Computed values

Q: What does DFT-HSE06 give for MoRh₃Al₂ in P4/mmm?
A: The calculated E_gap is 0.0 eV.

Task: estimate the DFT-r2SCAN result for ScRuSi in P-62m.
Answer: a-axis lattice constant 6.895 Å, lattice parameter c 3.356 Å, ρ 6.278 g cm⁻³, average nearest-neighbor distance ⟨dNN⟩ 2.554 Å and closest atom–atom distance 2.414 Å
In experiments on ScRuSi (P-62m), a = 6.851, c = 3.423 Å.

Task: estimate the DFT-PBEsol result for neutral V(Zn) in HfRhPtZn in I4̄m2 (32-atom cell).
Answer: DOS near EF (about ±0.4 eV) 0.337 states/eV per atom

Q: What does PET-OMat-S (machine-learned potential) give for neutral V(Sn) (site 3 of 4) in Si₅GeSn₄ in Imm2 (30-atom cell, from the pure elements)?
A: The energy of formation is 2.8 eV.

Task: estimate the DFT-r2SCAN result for Na₃AuIn₂ in Fd3̄m.
Answer: a-axis lattice constant 13.50 Å
Experiment gives it a = 13.534 Å (293 K, diffraction).

Q: What does DFT-r2SCAN give for Mg2YPd4Al in R-3m?
A: The a-axis lattice constant is 4.540 Å, the lattice parameter c is 22.73 Å, the ρ is 7.245 g cm⁻³, the average nearest-neighbor distance ⟨dNN⟩ is 2.626 Å and the closest atom–atom distance is 2.517 Å.

Q: What does DFT-r2SCAN give for Sr4Ta3NbO14 in Amm2?
A: The volume per atom is 14 Å³/atom.

Task: estimate the DFT-r2SCAN result for Sn substituting for Nb in KNaEuNbO5 in P4/nmm (1 in 4).
Answer: calculated width of the largest electronic gap close to EF 2.819 eV and calculated E_LUMO − E_HOMO 0.000 eV

Q: What does DFT-HSE06 give for a Ca₃RhCu(001) slab in Pmmn (12.9 Å film)?
A: The calculated E_gap is 0.0 eV.

Task: estimate the HSEsol result for the (110) surface of IrRhCoAl3 in P4mm (8.3 Å film).
Answer: calculated E_gap 0.0 eV

Q: What does rev-vdW-DF2 give for CuSnS3 in P21/m?
A: The calculated E_gap is 0.0 eV.

Task: estimate the HSE12s result for TaNi4Al5 in P4/mmm.
Answer: calculated E_gap 0.0 eV